When ordered Mg₀.₄Cd₀.₆S₀.₈Se₀.₂ (R3m) (under biaxial strain of -1.5% in the (10-10) plane) is calculated with hybrid DFT (HSE06), the cell volume per atom is 24.7 Å³ per atom.
We ran DFT-PBEsol on Ga₂InNSb₂ (Cm) and found that its cell volume per atom is 23.2 Å³ per atom.
We ran BEEF-vdW on NiAs-type CuSn and found that its cell volume per atom is 20.0 Å³ per atom. In experiments on CuSn (P63/mmc), the volume is 19.33 Å³/atom (diffraction).
When As₂Ga₆P₃Sb (P3m1) is calculated with DFT-PBEsol, the cell volume per atom is 22.3 Å³ per atom.
We ran SCAN on AgCuLa₂Si₂ (P-6m2) and found that its cell volume per atom is 22.4 Å³ per atom.
We ran DFT-PBEsol on HfO₈Si₃ (Immm) and found that its cell volume per atom is 9.0 Å³ per atom.
When Ag₄InSn (C2/m) is calculated with DFT-PBEsol, the cell volume per atom is 18.8 Å³ per atom.
When Ca2RhN2 (I4/mmm) is calculated with DFT (r2SCAN), the cell volume per atom is 15.8 Å³ per atom.
When NTiV₂ (P4/nmm) is calculated with DFT (LDA), the cell volume per atom is 11.1 Å³ per atom.
When ordered Hf₀.₅Ti₀.₅SiS₄ (I-4m2) (-1.5% axial strain in the [100] direction) is calculated with rev-vdW-DF2, the cell volume per atom is 19.8 Å³ per atom.
When ordered Al₀.₅In₀.₅O (I4mm) (+1% axial strain in the [110] direction) is calculated with DFT (r2SCAN), the cell volume per atom is 15.1 Å³ per atom.
When Al₂As₂GaSb (I-4m2) is calculated with DFT (r2SCAN), the cell volume per atom is 25.0 Å³ per atom.